DFT results

Formula & Space group & Case & Method & Remark & Result & experiment \\
\hline
monoclinic In$_4$PAs$_2$Sb & #8 & - & GGA-PBEsol & - & a-axis length 14.38 angstrom; cell parameter along the b axis 4.332 angstrom; c 7.511 angstrom; D$_{calc}$ 5.492 g cm⁻³; ⟨d$_{NN}$⟩ 2.610 angstrom; angle between the a and c axes of the conventional cell 100.1 ° & - \\
GeBi3SbTe7 & P3m1 & -2.25% biaxial strain in the (0001) plane & rVV10 & - & a-axis length 4.338 angstrom; c 24.76 angstrom; D$_{calc}$ 7.054 g cm⁻³; ⟨d$_{NN}$⟩ 3.087 angstrom; minimum first-shell distance around Ge 3.037 angstrom; largest Ge–ligand distance in the first coordination shell 3.044 angstrom & - \\
orthorhombic germanium(II) fluoride & #19 & - & r2SCAN+rVV10 & doubtful: two programs disagree under rev-vdW-DF2 & a-axis length 4.405 angstrom; c 7.945 angstrom; ⟨d$_{NN}$⟩ 1.873 angstrom & a = 4.682, b = 5.158, c = 8.312 Å (diffraction, on the paper's own axes) \\
Ag3LiS2 & Ibam & +0.75% uniaxial strain along [100] & GGA-PBEsol & - & a-axis length 6.842 angstrom; cell parameter along the b axis 11.78 angstrom; c 6.180 angstrom; D$_{calc}$ 5.265 g cm⁻³; ⟨d$_{NN}$⟩ 2.354 angstrom; minimum first-shell distance around Li 2.419 angstrom & - \\
orthorhombic nickel monosilicide & #62 & at 4 GPa & GGA-PBEsol & - & a-axis length 5.096 angstrom; cell parameter along the b axis 3.313 angstrom; c 5.484 angstrom; D$_{calc}$ 6.226 g cm⁻³; ⟨d$_{NN}$⟩ 2.254 angstrom; minimum first-shell distance around Ni 2.254 angstrom & NiSi (orthorhombic, Pnma) at ambient pressure: density 5.97 g/cm³ (calculated from X-ray lattice constants); NiSi (Pnma): a = 5.175, b = 3.332, c = 5.609 Å (diffraction, on the paper's own axes) \\
Mo2N & I41/amd & - & DFT-LDA & - & a-axis length 4.197 angstrom; c 7.922 angstrom; D$_{calc}$ 9.803 g cm⁻³; ⟨d$_{NN}$⟩ 2.065 angstrom & a = 4.204 Å (β, tetragonal), density 9.3 g/cm³ (β, tetragonal) \\
trigonal ordered Cd$_{0.5}$Zn$_{0.5}$Te & #156 & - & GGA-PBEsol & - & a-axis length 4.410 angstrom; c 7.301 angstrom; D$_{calc}$ 5.846 g cm⁻³; ⟨d$_{NN}$⟩ 2.673 angstrom; min. NN distance for Cd 2.764 angstrom & - \\
tetragonal SrFe$_2$F$_8$ & #97 & - & PBE+U & - & a-axis length 5.293 angstrom; c 11.69 angstrom & - \\
orthorhombic ordered W$_{0.75}$Mo$_{0.25}$Se$_2$ & #25 & - & PBE+D3(BJ) & - & a-axis length 3.280 angstrom; cell parameter along the b axis 12.77 angstrom; c 5.682 angstrom; D$_{calc}$ 8.923 g cm⁻³; ⟨d$_{NN}$⟩ 2.533 angstrom; minimum first-shell distance around Mo 2.530 angstrom & - \\
tausonite (strontium titanium trioxide) & - & - & GGA-PBEsol & - & a-axis length 3.888 angstrom; D$_{calc}$ 5.183 g cm⁻³; ⟨d$_{NN}$⟩ 2.105 angstrom & a = 3.905 Å, density 5.13 g/cm³ (isometric, single crystal) \\
tetragonal SrPbTi$_2$O$_6$ & #121 & uniaxial strain ∥ [001]: +3% & GGA-PBE & - & a-axis length 5.530 angstrom; c 8.158 angstrom; D$_{calc}$ 6.476 g cm⁻³; ⟨d$_{NN}$⟩ 2.125 angstrom; minimum first-shell distance around Sr 2.678 angstrom; largest Sr–ligand distance in the first coordination shell 2.980 angstrom & - \\
monoclinic ordered TiSi$_{0.5}$Ge$_{0.5}$ & #12 & (001) biaxial strain, ε = -2.4% & GGA-PBEsol & - & a-axis length 8.184 angstrom; cell parameter along the b axis 3.540 angstrom; c 4.459 angstrom; D$_{calc}$ 5.563 g cm⁻³; ⟨d$_{NN}$⟩ 2.569 angstrom; minimum first-shell distance around Si 2.559 angstrom & - \\
CrMnSi2 & P21 & +1% uniaxial strain along [010] & GGA-PBE & - & a-axis length 4.566 angstrom; cell parameter along the b axis 4.590 angstrom; c 4.574 angstrom; D$_{calc}$ 5.651 g cm⁻³; ⟨d$_{NN}$⟩ 2.311 angstrom; minimum first-shell distance around Mn 2.288 angstrom & - \\
NbMnP & Pnma & - & GGA-PBE & - & a-axis length 6.167 angstrom; cell parameter along the b axis 3.575 angstrom; c 7.150 angstrom; D$_{calc}$ 7.534 g cm⁻³; ⟨d$_{NN}$⟩ 2.393 angstrom; minimum first-shell distance around Mn 2.293 angstrom & a = 6.166, b = 3.533, c = 7.22 Å (orthorhombic Pnma, 9 K, Pnma setting, diffraction, on the paper's own axes) \\
monoclinic CoAu$_2$Cu & #12 & at 3 GPa & GGA-PBEsol & - & a-axis length 8.607 angstrom; cell parameter along the b axis 2.727 angstrom; c 4.870 angstrom; D$_{calc}$ 15.23 g cm⁻³; ⟨d$_{NN}$⟩ 2.643 angstrom; minimum first-shell distance around Co 2.646 angstrom & - \\
Si3CO8 & C2/m & - & GGA-PBE & - & a-axis length 8.757 angstrom; cell parameter along the b axis 5.111 angstrom; c 4.294 angstrom; D$_{calc}$ 3.878 g cm⁻³; ⟨d$_{NN}$⟩ 1.651 angstrom; angle between the a and c axes of the conventional cell 92.30 ° & - \\
trigonal Mg$_3$Zn$_3$S$_5$Se & #156 & - & r²SCAN & - & a-axis length 3.935 angstrom; c 19.30 angstrom; D$_{calc}$ 3.261 g cm⁻³; ⟨d$_{NN}$⟩ 2.388 angstrom; minimum first-shell distance around S 2.332 angstrom; largest S–ligand distance in the first coordination shell 2.453 angstrom & - \\
trigonal ordered AlSe$_{0.75}$S$_{0.25}$ & #156 & (0001) biaxial strain, ε = +1.6% & PBE+D3(BJ) & - & a-axis length 3.743 angstrom; c 15.98 angstrom; D$_{calc}$ 3.229 g cm⁻³; ⟨d$_{NN}$⟩ 2.434 angstrom; minimum first-shell distance around Se 2.456 angstrom; largest Se–ligand distance in the first coordination shell 2.456 angstrom & - \\
tetragonal NaMnSb & #129 & - & GGA-PBEsol & - & a-axis length 4.315 angstrom; c 7.407 angstrom; D$_{calc}$ 4.809 g cm⁻³; ⟨d$_{NN}$⟩ 2.857 angstrom; minimum first-shell distance around Sb 2.686 angstrom; largest Sb–ligand distance in the first coordination shell 2.686 angstrom & a = 4.478, c = 7.555 Å (neutron powder diffraction), density 4.39 g/cm³ (Cu2Sb type, measured density) \\
tetragonal HfSnSe$_4$ & #115 & at 2 GPa & GGA-PBEsol & - & a-axis length 4.522 angstrom; c 6.930 angstrom; D$_{calc}$ 7.184 g cm⁻³; ⟨d$_{NN}$⟩ 2.633 angstrom; minimum first-shell distance around Hf 2.583 angstrom; largest Hf–ligand distance in the first coordination shell 2.583 angstrom & - \\
monoclinic ordered TiGe$_{0.25}$Si$_{1.75}$ & #5 & uniaxial strain ∥ [010]: -3.6% & GGA-PBEsol & - & a-axis length 4.805 angstrom; cell parameter along the b axis 7.931 angstrom; c 8.550 angstrom; D$_{calc}$ 4.696 g cm⁻³; ⟨d$_{NN}$⟩ 2.523 angstrom; minimum first-shell distance around Si 2.493 angstrom & - \\
hexagonal-diamond germanium & #194 & uniaxial strain ∥ [11$\bar{2}$0]: -0.75% & GGA-PBEsol & - & a-axis length 3.995 angstrom; c 6.594 angstrom; D$_{calc}$ 5.318 g cm⁻³; ⟨d$_{NN}$⟩ 2.445 angstrom; minimum first-shell distance around Ge 2.445 angstrom; largest Ge–ligand distance in the first coordination shell 2.465 angstrom & Ge (P63/mmc): a = 3.986, c = 6.577 Å (nanostructure, synchrotron X-ray diffraction); unstrained Ge (cubic, Fd-3m): density 5.323 g/cm³ (298 K) \\
orthorhombic Sr$_3$Ru$_2$SnO$_9$ & #65 & (001) biaxial strain, ε = -0.75% & GGA-PBE & - & a-axis length 5.647 angstrom; cell parameter along the b axis 16.92 angstrom; c 4.035 angstrom; D$_{calc}$ 6.269 g cm⁻³; ⟨d$_{NN}$⟩ 2.148 angstrom; minimum first-shell distance around Sn 2.017 angstrom & - \\
CeMg2Si2-type BaPd$_2$As$_2$ & - & - & GGA-PBE & - & a-axis length 4.412 angstrom; c 5.778 angstrom; D$_{calc}$ 7.383 g cm⁻³; ⟨d$_{NN}$⟩ 2.761 angstrom & a = 4.344, c = 5.754 Å (CeMg2Si2-type, primitive tetragonal, powder XRD) \\